{"formula": "BaSrCa2P2O", "sg": "I4mm", "case": "-1% uniaxial strain along [001]", "xc": "HISS", "minimum optical phonon frequency ω_min at the Γ point (imaginary modes negative) [cm^-1]": 84.78}
{"formula": "MnIrCoGe", "sg": "F-43m", "case": "at 9 GPa", "xc": "PBEsol", "minimum optical phonon frequency ω_min at the Γ point (imaginary modes negative) [cm^-1]": 196.3}
{"formula": "TiPdAu2", "sg": "Pmmn, orthorhombic", "xc": "r²SCAN", "calculated band gap [eV]": 0.00}
{"formula": "rhombohedral BaTiO3", "sg": "R3m, rhombohedral", "xc": "PBEsol", "remark": "without LO-TO splitting", "maximum zone-center phonon frequency (no LO-TO splitting) [cm^-1]": 513, "experimental value": "highest zone-centre phonon 522 cm⁻¹ (single crystal, Raman scattering)"}
{"formula": "wurtzite BP", "xc": "PBEsol", "volume per atom [Å^3/atom]": 11.5, "experimental value": "BP (F-43m): volume 11.77 Å³/atom (diffraction)"}
{"formula": "CsAlSi", "sg": "P63/mmc, hexagonal", "xc": "M05-2X", "calculated band gap [eV]": 2.16}
{"formula": "Cu3Si", "sg": "Pm-3m, cubic", "case": "constrained to the Cu3Ge lattice", "xc": "PET-MAD-S 1.6 (machine-learned potential)", "minimum optical phonon frequency ω_min at the Γ point (imaginary modes negative) [cm^-1]": 131.1}
{"formula": "ordered Al0.5Ga0.5Co", "sg": "Fm-3m, cubic", "xc": "HISS", "calculated band gap [eV]": 0.00}
{"formula": "HfTiC2", "sg": "Pmmn", "xc": "PBEsol", "electrical resistivity at 300 K [μΩ·cm]": 15.9}
{"formula": "MnCo4Al2In", "sg": "Pmmm, orthorhombic", "xc": "SevenNet-l3i5 (machine-learned potential)", "remark": "without LO-TO splitting", "maximum zone-center phonon frequency (no LO-TO splitting) [cm^-1]": 299}
{"formula": "ordered ZnIn0.5Ga1.5O4", "sg": "R-3m, rhombohedral", "xc": "r²SCAN", "remark": "without LO-TO splitting", "maximum zone-center phonon frequency (no LO-TO splitting) [cm^-1]": 675}
{"formula": "NaAgS", "sg": "P4/nmm, tetragonal", "xc": "r2SCAN0", "calculated E_g (direct) [eV]": 2.272}
{"formula": "NiRhF6", "sg": "R-3", "xc": "CHGNet 0.3.0 (machine-learned potential)", "minimum optical phonon frequency ω_min at the Γ point (imaginary modes negative) [cm^-1]": 90.48}
{"formula": "Be2HgZn3Te6", "sg": "P3m1", "xc": "MACE-MPA-0 (machine-learned potential)", "K_0 [GPa]": 51}
{"formula": "Cs2KInBrCl3", "sg": "Pm", "xc": "PET-OMAD-S (machine-learned potential)", "E_form [eV atom⁻¹]": -1.64}
{"formula": "Ag2Zn", "sg": "I4/mmm, tetragonal", "case": "biaxially strained by -1.2% in the (100) plane", "xc": "HSE12s", "volume per atom [Å^3/atom]": 16.7}
{"formula": "SrCu2Al3", "sg": "P6/mmm, hexagonal", "xc": "PBEsol", "c33 [GPa]": 176.1, "c44 [GPa]": 67.76, "unscreened plasma energy averaged over polarisation directions [eV]": 5.298, "bare in-plane plasma frequency ω_p,ab [eV]": 5.224, "bare c-axis plasma frequency ω_p,c [eV]": 5.444, "bulk resistivity × MFP, directional mean [10⁻¹⁶ Ω m²]": 14.77}
{"formula": "NbCoAg", "sg": "P63/mmc", "xc": "PBEsol", "E_form [eV atom⁻¹]": 0.28}
{"formula": "Zr3PdAu5Al3", "sg": "Imm2", "xc": "LDA", "E_form [eV atom⁻¹]": -0.67}
{"formula": "AlB2N3", "sg": "Cm, monoclinic", "case": "under an applied pressure of 16 GPa", "xc": "HSE06+BSE", "binding energy of the lowest zero-momentum exciton [eV]": 0.344, "E_X (lowest bright state) [eV]": 4.150, "refractive index at 589 nm including excitonic effects": 2.317}
{"formula": "Ni4InSn7", "sg": "Amm2, orthorhombic", "xc": "r²SCAN", "mean Sn–neighbor distance (15 nearest neighbors) [Å]": 3.173}
{"formula": "YAsSe4", "sg": "P-1", "case": "at 0.5 GPa", "xc": "rVV10", "volume per atom [Å^3/atom]": 27.3}
{"formula": "half-Heusler TiRhBi", "xc": "LDA", "volume per atom [Å^3/atom]": 19.4}
{"formula": "Ti2Ta3WC3", "sg": "P3m1, trigonal", "xc": "HSE06", "calculated band gap [eV]": 0.00}
{"formula": "Cd2Zn4SeS5", "sg": "P1", "xc": "MS-B86bl", "remark": "doubtful: it includes the strain energy of another functional's geometry", "enthalpy of mixing ΔH_mix from the Cc end members CdZn2Se3 and CdZn2S3 [meV atom⁻¹]": 3.543}
{"formula": "HgGaSTe", "sg": "P-3m1, trigonal", "xc": "HSE06+D3(BJ)", "remark": "without LO-TO splitting", "maximum zone-center phonon frequency (no LO-TO splitting) [cm^-1]": 369}
{"formula": "Sc2SSeH2", "sg": "P-3m1, trigonal", "xc": "HSE06", "calculated band gap [eV]": 1.76}
{"formula": "Cd2SrO3", "sg": "P-3m1", "xc": "LDA", "E_form [eV atom⁻¹]": -1.86}
{"formula": "ZrCu2Ga2", "sg": "I4/mmm, tetragonal", "xc": "OFR2", "E_form [eV atom⁻¹]": -0.34}
{"formula": "Ti2PdAu3", "sg": "P4mm, tetragonal", "xc": "PBEsol", "minimum optical phonon frequency ω_min at the Γ point (imaginary modes negative) [cm^-1]": 63.48}
{"formula": "Mn2CoGe", "sg": "F-43m, cubic", "xc": "r²SCAN", "calculated band gap [eV]": 0.00}
{"formula": "chalcopyrite Ga0.5Al0.5N", "xc": "PBEsol+D3(BJ)", "remark": "doubtful: it includes the strain energy of another functional's geometry", "relative energy E_rel (reference: P-4m2 structure) [meV atom⁻¹]": -5.12}